Computed values

compound  symmetry  case  theory  remark  result  lab value
CoTeBr  P3m1, #156  using the RhTeBr cell parameters  r2SCAN+rVV10  -  VRH shear modulus G 16.16 GPa; E_VRH 38.86 GPa; C11 94.44 GPa; C12 20.65 GPa; C13 5.41 GPa  -
Sr₆N₂BiAs  Fm3̄m, #225  -  PET-OMAD-S+D3(BJ) (machine-learned potential)  -  VRH shear modulus G 47.93 GPa; E_VRH 110.9 GPa; C11 130.5 GPa; C12 15.60 GPa; C44 42.45 GPa; ν_VRH 0.157  -
perovskite calcium titanium oxide  Pnma, #62  -  rigid-ion Morse (force field)  -  VRH shear modulus G 101.9 GPa; E_VRH 257.9 GPa; ν_VRH 0.265; longitudinal sound speed in the polycrystalline material 8.911 km s⁻¹; polycrystalline transverse sound velocity 5.036 km s⁻¹; ΘD (elastic) 744.5 K  shear modulus 105.5 GPa (polycrystal, pulse-echo ultrasonics), Poisson's ratio 0.25 (perovskite), longitudinal speed of sound 8.84 km/s (perovskite, isotropic aggregate), transverse speed of sound 5.07 km/s (perovskite, isotropic aggregate value), Debye temperature 750 K (calorimetric, from low-temperature heat capacity)
In₂HfC  P6₃/mmc, #194  -  PET-OMAD-S (machine-learned potential)  doubtful: it relaxed to a cell whose proportions differ from the given one's by over 8%  VRH shear modulus G 46.01 GPa; E_VRH 119.5 GPa; C11 152.9 GPa; C12 70.58 GPa; C13 66.55 GPa; C33 178.8 GPa  -
ordered Si₀.₅Sn₀.₅  P6₃mc, #186  -  DFT (PBEsol)  -  VRH shear modulus G 38.18 GPa; E_VRH 94.96 GPa; C11 117.1 GPa; C12 39.01 GPa; C13 28.68 GPa  -
ordered PdNiSi₀.₇₅Ge₀.₂₅  I4mm, #107  -  PET-OMat-S (machine-learned potential)  -  VRH shear modulus G 58.45 GPa; E_VRH 157.8 GPa; C11 280.7 GPa; C12 94.36 GPa; C13 133.6 GPa; C33 306.1 GPa  -
AuCuHgSnTe₄  I4̄, #82  -  SevenNet-0 (machine-learned potential)  -  VRH shear modulus G 8.40 GPa; E_VRH 23.60 GPa; C11 48.87 GPa; C12 37.98 GPa; C13 37.66 GPa; C33 47.85 GPa  -
Sc₃Ni₂Ag  P4/mmm, #123  -  MACE-MPA-0 (machine-learned potential)  -  VRH shear modulus G 40.65 GPa; E_VRH 106.7 GPa; C11 149.7 GPa; C12 61.44 GPa; C13 69.15 GPa; C33 151.0 GPa  -
MgHfZn  P4/nmm, #129  -  PET-OMat-S (machine-learned potential)  -  VRH shear modulus G 37.50 GPa; E_VRH 94.70 GPa; C11 108.1 GPa; C12 35.11 GPa; C13 57.36 GPa; C33 83.36 GPa  -
Hf₄MoIr₃  I4/mmm, #139  -  PET-OMat-S (machine-learned potential)  -  VRH shear modulus G 72.39 GPa; E_VRH 193.6 GPa; C11 301.5 GPa; C12 144.6 GPa; C13 141.8 GPa; C33 322.5 GPa  -
Na2BrI  P4/mmm  -  r2SCAN meta-GGA  -  VRH shear modulus G 11.39 GPa; E_VRH 28.53 GPa; relative energy vs. the Imma polymorph 5.85 meV per atom; ν_VRH 0.252; longitudinal sound speed in the polycrystalline material 3.153 km s⁻¹  -
MnRu₂PtNi₄  P4/mmm, #123  -  SevenNet-0 (machine-learned potential)  -  VRH shear modulus G 69.98 GPa; E_VRH 188.9 GPa; C11 296.0 GPa; C12 214.6 GPa; C13 176.6 GPa; C33 216.3 GPa  -
Ti₂TaSn  P4₂/mmc, #131  -  PET-OMat-S (machine-learned potential)  doubtful: the cell is unstable against strain in DFT  VRH shear modulus G 19.64 GPa; E_VRH 56.02 GPa; C11 200.2 GPa; C12 95.54 GPa; C13 77.22 GPa; C33 233.6 GPa  -
Ca₂Ag  Pnma, #62  -  PET-OMAD-S (machine-learned potential)  -  VRH shear modulus G 12.17 GPa; E_VRH 31.43 GPa; relative energy vs. the I4/mcm polymorph 26.78 meV per atom; ν_VRH 0.291; longitudinal sound speed in the polycrystalline material 3.558 km s⁻¹; polycrystalline transverse sound velocity 1.930 km s⁻¹  -
Sr₂OsBiO₆  R3̄, #148  -  MACE-MPA-0 (machine-learned potential)  -  VRH shear modulus G 38.38 GPa; E_VRH 104.3 GPa; C11 203.6 GPa; C12 112.0 GPa; C13 84.56 GPa; C33 157.9 GPa  -
ordered Zn₀.₄Hg₀.₆Te  I4̄m2, #119  -  DFT (PBEsol)  -  VRH shear modulus G 16.08 GPa; E_VRH 43.09 GPa; C11 71.49 GPa; C12 25.34 GPa; C13 38.00 GPa; C33 58.01 GPa  -